Calculated properties

[DFT-PBEsol] Ag9Cu (Pmmm) (remark: without LO-TO splitting): top zone-centre optical mode = 184 1/cm
[MACE-MPA-0 (machine-learned potential)] NiV (P4/mmm) (remark: without LO-TO splitting): top zone-centre optical mode = 250 1/cm
[DFT (LDA)] PbIn2C (P63/mmc) (remark: without LO-TO splitting): top zone-centre optical mode = 355 1/cm
[DFT-PBEsol] AlCd4Ca5 (P4/mmm) (remark: without LO-TO splitting): top zone-centre optical mode = 220 1/cm
[DFT-PBEsol] Y2Co5Sb2 (P4/mmm) (remark: without LO-TO splitting): top zone-centre optical mode = 274 1/cm
[MACE-MPA-0 (machine-learned potential)] Ag3Ca3As2Sb (P-62m) (remark: without LO-TO splitting): top zone-centre optical mode = 211 1/cm
[PET-OMat-S (machine-learned potential)] MgCd4S2Se3 (R3m) (remark: without LO-TO splitting): top zone-centre optical mode = 304 1/cm
[PET-OMAD-S (machine-learned potential)] V2LiNaS4 (P-3m1) (remark: without LO-TO splitting): top zone-centre optical mode = 451 1/cm
[SevenNet-0 (machine-learned potential)] Ru3Mn (Pmmn) (remark: without LO-TO splitting): top zone-centre optical mode = 253 1/cm
[DFT-PBEsol] Co2Fe3 (C2/c) (remark: without LO-TO splitting): top zone-centre optical mode = 330 1/cm
[DFT-PBEsol] Mn3Ni7 (C2/m) (remark: not the ground state; without LO-TO splitting): top zone-centre optical mode = 297 1/cm
[DFT-r2SCAN] Pt5Y2Si2 (P4/mmm) (remark: without LO-TO splitting): top zone-centre optical mode = 444 1/cm
[PET-OMat-S (machine-learned potential)] GaPd8Fe2 (C2/m) (remark: without LO-TO splitting): top zone-centre optical mode = 236 1/cm
[SevenNet-0 (machine-learned potential)] OsMnBaO6 (P312) (remark: without LO-TO splitting): top zone-centre optical mode = 621 1/cm
[DFT-PBEsol] Ni2PdAuSn2 (P4/nmm) (remark: without LO-TO splitting): top zone-centre optical mode = 227 1/cm
[HSE06+D3] CO2 phase III, P = 2 GPa (remark: without LO-TO splitting): top zone-centre optical mode = 2463 1/cm [expt.: CO2 (alpha-CO2 (cubic), Pa-3): highest zone-centre phonon = 2344 cm⁻¹ (film, 65 K, infrared transmission spectroscopy)]
[SevenNet-l3i5 (machine-learned potential)] Cu5Pt3 (P4mm) (remark: without LO-TO splitting): top zone-centre optical mode = 235 1/cm
[SevenNet-0 (machine-learned potential)] Ru3WCu2Ti2 (P4mm) (remark: without LO-TO splitting): top zone-centre optical mode = 257 1/cm
[PET-OMAD-S (machine-learned potential)] Cd4Na2KCsP4 (I4mm) (remark: without LO-TO splitting): top zone-centre optical mode = 260 1/cm
[PET-OMat-S (machine-learned potential)] MnPbTeO6 (P312) (remark: not the ground state; without LO-TO splitting): top zone-centre optical mode = 640 1/cm
[vdW-DF-C09] NbZnF6 (Fm-3m) (remark: without LO-TO splitting): top zone-centre optical mode = 696 1/cm
[SevenNet-0+D3(BJ) (machine-learned potential)] C8H2Cl4O4 (C2/m), keeping the C8H2Br4O4 lattice (remark: without LO-TO splitting): top zone-centre optical mode = 2306 1/cm
[PET-OMat-S (machine-learned potential)] MgRhNiIn (F-43m) (remark: without LO-TO splitting): top zone-centre optical mode = 273 1/cm
[PET-OMAD-S (machine-learned potential)] AlScY6N8 (P2/m) (remark: without LO-TO splitting): top zone-centre optical mode = 605 1/cm
[DFT-PBEsol] FeZr2Si2 (C2/m) (remark: without LO-TO splitting): top zone-centre optical mode = 453 1/cm
[DFT-PBEsol] β-Cu2BaS2, -1.5% axial strain in the [110] direction (remark: without LO-TO splitting): top zone-centre optical mode = 300 1/cm
[DFT-PBEsol] Pd3PtZr2Si4 (P-4m2) (remark: without LO-TO splitting): top zone-centre optical mode = 441 1/cm
[SevenNet-0 (machine-learned potential)] ZrCuSi (P63/mmc) (remark: without LO-TO splitting): top zone-centre optical mode = 328 1/cm
[DFT-PBEsol] Cu2BeI4 (I-42m) (remark: without LO-TO splitting): top zone-centre optical mode = 434 1/cm
[DFT-HSE06] AgCaAs2 (P4/nmm) (remark: doubtful: it relaxed to a cell whose proportions differ from the given one's by over 8%; without LO-TO splitting): top zone-centre optical mode = 180 1/cm
[MACE-MPA-0 (machine-learned potential)] CaPdRuGe2 (I-4m2) (remark: without LO-TO splitting): top zone-centre optical mode = 222 1/cm
[PET-OMat-S (machine-learned potential)] Sr2CoNbO6 (Fm-3m) (remark: without LO-TO splitting): top zone-centre optical mode = 795 1/cm